First-principles data

## Ge1 Ta1 [F-43m]
PET-OMAD-S (machine-learned potential) results
elastic constant C11: 114.2 GPa
elastic constant C12: 93.50 GPa
elastic constant C44: 0.23 GPa

## Hf1 S6 Zr2 [P-3m1]
rev-vdW-DF2 results
volume: 22 Å³ per atom

## rock-salt PbSe
LDA results
bulk modulus: 58 GPa
measured: bulk modulus = 54 GPa (cubic, from elastic constants)

## O2 V1 [I4/mmm], ferromagnetic
HSE06 results
magnetic moment: 0.3 μB per atom

## WSSe, sheet, +0.8% biaxial strain in its plane
PBE results
remark: doubtful
hole mass (harmonic mean over directions): 2.841 m_e

## GaInPSb [R3m], -0.8% uniaxial strain along [0001]
PET-MAD-S 1.6 (machine-learned potential) results
lowest optical phonon at the zone centre (negative if imaginary): 50.27 cm⁻¹

## Mn1 N1 O2 Sr1 [P4/mmm]
PET-OMat-S (machine-learned potential) results
elastic constant C44: 55.82 GPa
Poisson's ratio (Hill average): 0.240
longitudinal speed of sound in a polycrystal: 6.003 km/s
transverse speed of sound in a polycrystal: 3.513 km/s
elastic Debye temperature: 504.3 K

## BaCoCO2 [P4/mmm]
CHGNet 0.3.0 (machine-learned potential) results
shear modulus (Hill average): 56.76 GPa
Young's modulus (Hill average): 147.7 GPa
elastic constant C11: 193.7 GPa
elastic constant C12: 104.8 GPa
elastic constant C13: 64.86 GPa
elastic constant C33: 259.9 GPa

## In1 N6 Y5 [C2/m], at the lattice parameters of Sc5InN6
SCAN results
calculated smallest direct gap: 1.251 eV

## WC-type VN, +1% uniaxial strain parallel to [1-100]
WC results
remark: doubtful
density of states within about 0.2 eV of the Fermi level: 0.149 states/eV per atom

## Fe6 Ni1 Pd1 [P4/mmm], (001) plane strained biaxially by -4.5%
r2SCAN results
density of states within about 0.2 eV of the Fermi level: 0.810 states/eV per atom
spin polarisation near the Fermi level: -67.18 %
largest spin moment on one atom: 2.912 μB

## O6 Si2 Ti1 [C2]
MACE-MPA-0+D3(BJ) (machine-learned potential) results
volume: 14 Å³ per atom

## Al2 C1 O1 [P-6m2], at a pressure of 9 GPa
LDA results
remark: without LO-TO splitting
highest zone-center phonon: 813 cm⁻¹

## B2 Ga1 N4 Sb1 [Amm2]
MACE-MPA-0 (machine-learned potential) results
remark: doubtful: it relaxed to a cell whose proportions differ from the given one's by over 8%
formation energy: 0.0 eV per atom

## Al1 As2 Ga1 [Cm], +1.6% [100] uniaxial strain, lateral dimensions fixed
PBEsol results
calculated band gap: 0.9 eV

## N1 Sn1 [Fm-3m]
PBE results
elastic constant C44: 58.20 GPa
Poisson's ratio (Hill average): 0.309
longitudinal speed of sound in a polycrystal: 5.208 km/s
transverse speed of sound in a polycrystal: 2.739 km/s
elastic Debye temperature: 369.0 K

## Ge4 N8 Si1 Sn1 [Pm], -2.4% [100] uniaxial strain, lateral dimensions fixed
PBEsol results
electron effective mass: 0.27 electron masses

## hematite (Fe2O3), ferromagnetic
LAK results
largest spin moment on one atom: 4.210 μB
measured: Fe2O3 (α, corundum, R-3c): ordered moment = 5 μB (for Fe, approximate, neutron diffraction)

## La1 Pt1 Si1 [I41md]
SevenNet-0 (machine-learned potential) results
formation energy: -1.2 eV per atom

## Li1 O3 Ta1 [R-3c]
SevenNet-0 (machine-learned potential) results
shear modulus (Hill average): 87.12 GPa
Young's modulus (Hill average): 215.9 GPa
elastic constant C11: 256.1 GPa
elastic constant C12: 62.93 GPa
elastic constant C13: 92.09 GPa
elastic constant C33: 233.1 GPa
measured: Li1 O3 Ta1 (R3c): Young's modulus = 200 GPa (approximate value); Li1 O3 Ta1 (trigonal, R3c): shear modulus = 92.02 GPa (298 K, Hill average of single-crystal elastic constants)

## BaS [P63/mmc], +0.8% uniaxial strain along [1-100]
PBE results
volume: 33 Å³ per atom
measured: unstrained BaS (Fm-3m): volume = 32.58 Å³/atom (diffraction)

## Mo1 Si6 V1 W1 [Fmm2], sheared by +6.75% between the [100] and [010] axes
PBE results
mean distance to the nearest neighbour: 2.536 Å
shortest distance from Mo to its first shell of neighbours: 2.539 Å
longest distance from Mo to its first shell of neighbours: 2.675 Å

## Mo1 W3 [R-3m]
PBEsol results
resistivity times mean free path, ρλ (in the basal plane): 7.798 10⁻¹⁶ Ω m²
resistivity times mean free path, ρλ (along c): 7.613 10⁻¹⁶ Ω m²

## Cs2 Hg1 Se1 [Fm-3m]
PBEsol results
volume: 38 Å³ per atom